Calculated properties

When NaLi<sub>2</sub>La<sub>7</sub>Fe<sub>2</sub>O<sub>16</sub> [Cm, #8] is calculated with DFT-HSE06, the computed band gap is 3.26 eV. We ran evGW0 on Sr<sub>2</sub>Sc<sub>2</sub>(B<sub>2</sub>O<sub>5</sub>)(BO<sub>3</sub>)<sub>2</sub> [P-1, #2] and found that its computed band gap is 8.34 eV. We ran G0W0 with spin-orbit coupling on cation-ordered wurtzite Zn<sub>3</sub>WN<sub>4</sub> and found that its computed band gap is 3.78 eV. In the lab, Zn3WN4 (Pmn21) shows a band gap of 4.0 eV (powder, diffuse reflectance). We ran DFT-HSE06 on huntite-type holmium aluminum borate (remark: 4f levels left out) and found that its computed band gap is 7.55 eV. We ran DFT-PBEsol on Er3InN [Pm-3m] (remark: 4f levels left out) and found that its computed band gap is 0.00 eV. When ScTiO<sub>3</sub> [R-3, #148] is calculated with r2SCAN+U, the computed band gap is 1.42 eV. When smirnite (Bi<sub>2</sub>O<sub>2</sub>(TeO<sub>3</sub>)) is calculated with HSE06+D3, the computed band gap is 3.16 eV. Experimentally, it has a band gap of 3.21 eV. When KCd<sub>2</sub>Br<sub>5</sub> [P2<sub>1</sub>/m, #11] is calculated with G0W0 with spin-orbit coupling, the computed band gap is 4.84 eV. We ran DFT-r2SCAN on Ba<sub>3</sub>Ge<sub>2</sub>Si<sub>2</sub> [Immm, #71] and found that its computed band gap is 0.00 eV. We ran DFT-HSE06 on Zn5Te4S [I-4] and found that its computed band gap is 2.38 eV. When germanium oxide (GeO<sub>2</sub>) [I-42d, #122] is calculated with DFT-r2SCAN, the computed band gap is 4.56 eV. Experiment gives GeO2 (rutile, P42/mnm) a band gap of 4.68 eV (10 K, optical absorption). When perovskite barium hafnium sulfide is calculated with DFT-HSE06, the computed band gap is 2.04 eV. We ran DFT-HSE06 on K2UO4 [I4/mmm] and found that its computed band gap is 3.92 eV. When TiGe<sub>7</sub>O<sub>16</sub> [Immm, #71] is calculated with evGW0, the computed band gap is 4.96 eV. When Cs<sub>2</sub>Cd<sub>2</sub>S<sub>3</sub> [C2/m, #12] is calculated with DFT-HSE06, the computed band gap is 2.42 eV. We ran DD-r2SCANH with spin-orbit coupling on AgScSeS [P3m1, #156] and found that its computed band gap is 2.25 eV. When Ca<sub>6</sub>ZrO<sub>8</sub> [Fm-3m, #225] is calculated with DFT-HSE06, the computed band gap is 5.78 eV. We ran DFT-HSE06 on SrTa8O14 [Pbam] and found that its computed band gap is 1.09 eV. We ran DFT-HSE06 on Ga<sub>2</sub>GeO<sub>5</sub> [P2<sub>1</sub>/c, #14] and found that its computed band gap is 4.52 eV. When InSbTe3 [R3m] is calculated with rev-vdW-DF2, the computed band gap is 0.23 eV. When MgHgSe2 [Pmn21] is calculated with evGW0, the computed band gap is 1.65 eV. When Na<sub>2</sub>Sn(BO<sub>3</sub>)<sub>2</sub> [R-3, #148] is calculated with DFT-HSE06, the computed band gap is 5.29 eV. When In6MoO12 [R-3] is calculated with DFT-HSE06, the computed band gap is 3.74 eV. When Sm3AuO6 [P-1] is calculated with DFT-HSE06 (remark: 4f levels left out), the computed band gap is 3.47 eV. We ran DFT-r2SCAN on Ba2(CN2)F2 [P-3m1] and found that its computed band gap is 3.83 eV. We ran DFT-HSE06 on Cu3AsS4 [I-42m] and found that its computed band gap is 0.72 eV. Experimentally, it has a band gap of 1.2 eV. When Bi<sub>3</sub>B<sub>5</sub>O<sub>12</sub> [Pnma, #62] is calculated with DFT-HSE06, the computed band gap is 4.78 eV. When TlWSbO<sub>6</sub> [Ima2, #46] is calculated with G0W0 with spin-orbit coupling, the computed band gap is 4.80 eV. When Zn<sub>2</sub>BeO<sub>3</sub> [Imm2, #44] is calculated with DFT-HSE06, the computed band gap is 3.60 eV. When Ca<sub>2</sub>BeN<sub>2</sub> [C2/m, #12] is calculated with DFT-HSE06, the computed band gap is 2.27 eV. When MgCdGe<sub>2</sub>As<sub>4</sub> [I-4, #82] is calculated with DFT-HSE06, the computed band gap is 1.04 eV. When zeta-Ta4C3 [R-3m] is calculated with DFT-r2SCAN, the computed band gap is 0.00 eV.